Simulation summary

Crystal & Space group & System & Functional & Result & experimental value \\
\hline
cubic perovskite BaSnO3 & - & single point on the r2SCAN geometry & CAM-B3LYP & calculated smallest direct band-gap energy Eg,dir 5.95 eV & smallest direct gap 3.1 eV (cubic perovskite, single crystal, optical transmission) \\
CsCl-type ScCu & - & - & vdW-DF-cx & a 3.217 Å & a = 3.257 Å (experimental lattice constant quoted from earlier work) \\
body-centered cubic Ag3PO4 & - & - & r²SCAN & volume 13.6 Å³/atom & volume 13.68 Å³/atom (diffraction) \\
AlVTe2O8 & P2_1/c & - & vdW-DF-cx & a 7.802 Å; lattice constant b 4.825 Å; cell length c 17.542 Å; lattice parameter β 113.18 ° & a = 7.935 Å (298 K, X-ray diffraction, on the paper's own axes) \\